crystal	space group	experiment	method	shear modulus [GPa]	Young's modulus [GPa]
Mg$_2$Pd$_3$Au	Cmmm	-	r²SCAN+rVV10	50	134
Ca2Pt3Si5	Ibam	-	r2SCAN	52	137
Mg$_2$Ti$_3$O$_8$	P6$_3$mc	-	r2SCAN	70	181
ZrAuIn	P$\bar{6}$2m	-	r²SCAN+rVV10	61	160
FeSc$_{17}$Ir$_6$O$_{36}$	P1	-	r2SCAN	64	173
L12 Ag$_3$In	-	Ag3In (alloy, P63/mmc): Young's modulus = 82.3 GPa (303 K, nanoindentation)	r2SCAN	22	60
HfPtSi	Pnma	-	LDA	114	292
HfZrGe4	Amm2	-	r2SCAN	77	190
MnCrF$_5$	C2/c	-	r²SCAN+U	37	96
Y6UO12	R-3	-	r²SCAN+rVV10	64	169
Tl$_2$HgSiSe$_4$	I$\bar{4}$2m	-	r²SCAN+rVV10	13	35
BiInTe$_2$	R$\bar{3}$m	-	r²SCAN+rVV10	24	60